First-principles data

Calculations on tetraberyllium boride(100) surface (space group P4/nmm, no. 129) (5.0 Å thick film) with DFT-r2SCAN yield a calculated bandgap of 0.0 eV.
With DFT-HSE06, we obtain for Au5Ag2Al(100) surface (space group Pbam, no. 55) (8.4 Å thick film) a calculated bandgap of 0.0 eV.
Calculations on a (100)-oriented slab of Pt2Al (with a thickness of about 11 Å) with HLE17 yield a calculated bandgap of 0.0 eV.
With DSH, we obtain for BeZnTe2 (space group Cm, no. 8) a calculated bandgap of 2.7 eV.
Calculations on the (100) surface of Nb2MoGa2 (space group P4/mbm) (10.1 Å film) with HISS yield a calculated bandgap of 0.0 eV.
Calculations on FeIr8(110) surface (space group I4/mmm, no. 139) (11.4 Å thick film) with DFT-HSE06 yield a calculated bandgap of 0.0 eV.
With OFR2, we obtain for UCuPO (space group P4/nmm, no. 129) a calculated bandgap of 0.0 eV.
With DFT (LDA), we obtain for Ga5P2As2Sb(100) surface (space group C2, no. 5) (13.4 Å thick film) a calculated bandgap of 0.9 eV.
Experimentally, LaSO (Cmce) has an optical gap of 2.56 eV (the onset of absorption within the sulphur pairs, at an unstated temperature, by diffuse reflectance, on a powder). With HSE06@PBE, we obtain for the (110) surface of LaSO (space group Cmce) (10.7 Å film) a calculated bandgap of 2.9 eV.
Calculations on a (100) film of CoAu2Zn5 (about 8 Å thick (on the ordered crystal's own axes), with Pt for the outermost Au) with DFT-PBEsol yield a calculated bandgap of 0.0 eV.
Measurements on MgSe (zincblende, F-43m) find a band gap of 4.0 eV. Calculations on B1 magnesium selenide with DFT-r2SCAN yield a calculated bandgap of 2.4 eV.
Calculations on a (110) film of NiAl5 (about 8 Å thick, with Cu for the outermost Al) with DFT-HSE06 yield a calculated bandgap of 0.0 eV.
With DFT-HSE06, we obtain for IrInO4(001) surface (space group P2/c, no. 13) (7.9 Å thick film) (remark: doubtful) a calculated bandgap of 0.5 eV.
With HISS, we obtain for Ba4CoNi3Ga8 (space group Cm, no. 8) a calculated bandgap of 0.0 eV.
Calculations on La4RhPd (space group P4/mcc) with HSEsol yield a calculated bandgap of 0.0 eV.
With DFT (LDA), we obtain for Mo2O2Br3Cl5 (space group P1) a calculated bandgap of 0.8 eV.
Calculations on CoCu2Al2 (space group I4/mmm, no. 139) with WC yield a calculated bandgap of 0.0 eV.
Calculations on CoNi2Al4(0001) surface (space group R-3m, no. 166) (12.9 Å thick film) with DFT-r2SCAN yield a calculated bandgap of 0.0 eV.
Experiment gives OsSi (P213) a band gap of 0.34 eV (direct). With GW (G0W0 from PBEsol), we obtain for B20 osmium monosilicide a calculated bandgap of 0.9 eV.
Calculations on Ag2CdGeSe3Te(010) surface (space group Cm, no. 8) (8.4 Å thick film) with HISS yield a calculated bandgap of 2.2 eV.
Calculations on Mg4ZrAg5(101) surface (space group P4/mmm, no. 123) (12.4 Å thick film) with AM05 yield a calculated bandgap of 0.0 eV.
Calculations on ZrTa2Nb3(110) surface (space group P4/mmm, no. 123) (4.7 Å thick film) with DFT-HSE06 yield a calculated bandgap of 0.0 eV.
With DFT-HSE06, we obtain for HfPd4Zn5(110) surface (space group P4/mmm, no. 123) (4.4 Å thick film) a calculated bandgap of 0.0 eV.
With DFT-HSE06, we obtain for TiPdNiAu(100) surface (space group I-4m2, no. 119) (11.5 Å thick film) a calculated bandgap of 0.0 eV.